DFT results

According to N12, Sn2AlNi9 [#123] has a density of states within about 0.4 eV of the Fermi energy of 0.955 states/eV per atom.
At the DFT-LDA level, Ni8B3C [#89] shows a density of states within about 0.4 eV of the Fermi energy of 0.624 states/eV per atom.
According to SCAN+rVV10, AuAgPd2W2 [#74] has a density of states within about 0.4 eV of the Fermi energy of 0.422 states/eV per atom.
According to optB88-vdW, NbSn2TiTe8 [#156] has a density of states within about 0.4 eV of the Fermi energy of 0.664 states/eV per atom.
At the GGA-PBEsol level, Cd2SnPb3Te6 [#156] shows a density of states within about 0.4 eV of the Fermi energy of 0.145 states/eV per atom.
According to r²SCAN, Al2Pt2CoCrTi2 [#115] (remark: doubtful) has a density of states within about 0.4 eV of the Fermi energy of 0.364 states/eV per atom, a spin polarization near EF of 85.82 % and a largest atomic spin magnetic moment of 1.545 μB.
According to GGA-PBEsol, NiV3O8 [#8] has a density of states within about 0.4 eV of the Fermi energy of 0.346 states/eV per atom, a spin polarization near EF of 36.50 % and a largest atomic spin magnetic moment of 1.239 μB.
According to r²SCAN, HfCr2N [Cm] (remark: doubtful) has a density of states within about 0.4 eV of the Fermi energy of 0.587 states/eV per atom, a spin polarization near EF of 4.57 %, a largest atomic spin magnetic moment of 2.952 μB and a total-energy difference E − E(ordered Cmmm) of -68.78 meV atom⁻¹.
At the r2SCAN+SOC level, Bi2ZrTi3P2 [#164] (P3m1-type order, 4% pairs of dissimilar atoms) (remark: doubtful: a label or description may not fit the structure that was computed) shows a density of states within about 0.4 eV of the Fermi energy of 0.492 states/eV per atom.
At the HSE level, ScU3Cu8Si8 [I4mm] (+1.5% biaxial strain in the (001) plane) shows a density of states within about 0.4 eV of the Fermi energy of 0.270 states/eV per atom, a spin polarization near EF of 12.94 % and a largest atomic spin magnetic moment of 2.020 μB.
According to GGA-PBEsol, AgNi4Se8 [#216] (uniaxial [111] strain of +0.8%) has a density of states within about 0.4 eV of the Fermi energy of 0.587 states/eV per atom, a ΔE vs. the undeformed cell of 0.232 meV atom⁻¹ and a uniaxial stress σ (positive in tension) of 0.424 GPa.
According to DFT-LDA, CrNbCN [P4/mmm] has a density of states within about 0.4 eV of the Fermi energy of 0.445 states/eV per atom and a largest atomic spin magnetic moment of 2.006 μB.
At the GGA-PBEsol level, Al8N2P4SbAs [#38] (uniaxial [001] strain of -0.75%) shows a density of states within about 0.4 eV of the Fermi energy of 0.074 states/eV per atom, a ΔE vs. the undeformed cell of 0.230 meV atom⁻¹ and a uniaxial stress σ (positive in tension) of -0.498 GPa.
According to GGA-PBEsol, IrU [#14] (uniaxial [010] strain of +3%) has a density of states within about 0.4 eV of the Fermi energy of 2.465 states/eV per atom, a spin polarization near EF of 44.37 %, a largest atomic spin magnetic moment of 1.226 μB, a ΔE vs. the undeformed cell of 3.098 meV atom⁻¹ and a uniaxial stress σ (positive in tension) of 1.821 GPa. In the lab, unstrained IrU (P21/c) shows an ordered moment of 0.6 μB (for U).
At the N12 level, CuIrCoTi [#93] shows a density of states within about 0.4 eV of the Fermi energy of 0.890 states/eV per atom, a spin polarization near EF of -24.21 % and a largest atomic spin magnetic moment of 0.558 μB.
According to GGA-PBEsol, Ga5Ag [#140] has a density of states within about 0.4 eV of the Fermi energy of 0.326 states/eV per atom.